crystal  symmetry  case  experiment  method  remark  calculated widest band gap in the vicinity of the Fermi level [eV]  calculated energy gap between occupied and unoccupied states [eV]
C₂Mg₂O₃Se₃  C2, No. 5  F_{O} (3-fold site), 1-in-9 replacement  -  GGA-PBE  -  1.403  0.712
Cd₄S₂SeTe  Pm, No. 6  -  -  HSE  -  1.231  1.231
WMoSe4  P-6m2  Sb substituting for Se (next to 3 W), 1 in 16  Mo0.5W0.5Se2 (monolayer, P63/mmc): optical gap 1.65 eV (monolayer, 12 K, photoluminescence)  GFN1-xTB (tight binding)  doubtful: it relaxed to a cell whose proportions differ from the given one's by over 8%  0.411  0.000
2H-molybdenum diselenide  -  +3.6% biaxial strain in the (0001) plane  unstrained MoSe2 (P63/mmc): band gap 1.1 eV (indirect)  SCAN  -  0.744  0.744
GeO₈Sn₃  P2/m, No. 10  neutral Ge_{Sn} (site 1 of 2), 24-site supercell  -  r²SCAN  -  1.222  1.222
zinc-blende AlP  F-43m  neutral P vacancy, 32-atom cell  undoped AlP (F-43m): band gap 2.5 eV  DFT-LDA  doubtful: the moment doesn't fit the electron count, so bands are partly filled on this k-mesh  1.444  0.000
Ge₃Si₁₃  R3m, No. 160  -  -  GGA-PBE  -  0.409  0.409
LiNaNb₂O₆  R3, No. 146  neutral Na_{Li}, 40-site supercell  -  HSE06@PBE  -  4.980  4.980